First-principles data

LuTaGe (space group #139) was studied in DFT-r2SCAN, where its density equals 11.84 g/cm³, its energy above competing phases equals 18 meV/atom, its cohesive energy equals 6.02 eV/atom and its states at Fermi level equals 0.58 per eV per atom.
AgFe3O6 (space group #193) was studied in r2SCAN+U, where its volume equals 13.2 Å³/atom.
Na3AgO2 (space group #72) was studied in r2SCAN+rVV10, where its magnetic moment equals 0.00 μB/atom.
WO3 (space group #23) was studied in r2SCAN+rVV10, where its shear modulus equals 48 GPa and its Young's modulus equals 110 GPa.
Ag2SrSnSe4 (space group #121) was studied in DFT-HSE06, where its magnetic moment equals 0.00 μB/atom.
Within PBE+U, MgMn2ReO6 (space group #146) is found to have a magnetic moment of 0.10 μB/atom.
Within DFT-PBE, michenerite (BiPdTe) is found to have a density of 9.52 g/cm³, an energy above competing phases of -25 meV/atom, a cohesive energy of 3.22 eV/atom and a states at Fermi level of 0.49 per eV per atom. Measurements on it find a density of 10 g/cm³ (michenerite, calculated from X-ray cell).
Within optB86b-vdW, AgOCN (space group #11) is found to have a volume of 15.0 Å³/atom. Measurements on it find a volume of 14.89 Å³/atom (diffraction).
Within DFT-r2SCAN, Yb3Ni2Si2 (space group #166) is found to have a largest atomic moment of 0.24 μB, a magnetisation of 0.04 T, a size of the spin polarisation at Fermi level of 26 % and a lead of parallel spins over the best other order of 5 meV per magnetic atom.
LiCdRe3N6 (space group #146) was studied in DFT-PBE, where its volume equals 11.3 Å³/atom.
HfTa3O6 (space group #148) was studied in DFT-r2SCAN, where its formation energy equals -2.88 eV/atom.
Within DFT-r2SCAN, CsSbO3 (space group #148) is found to have a volume of 20.0 Å³/atom.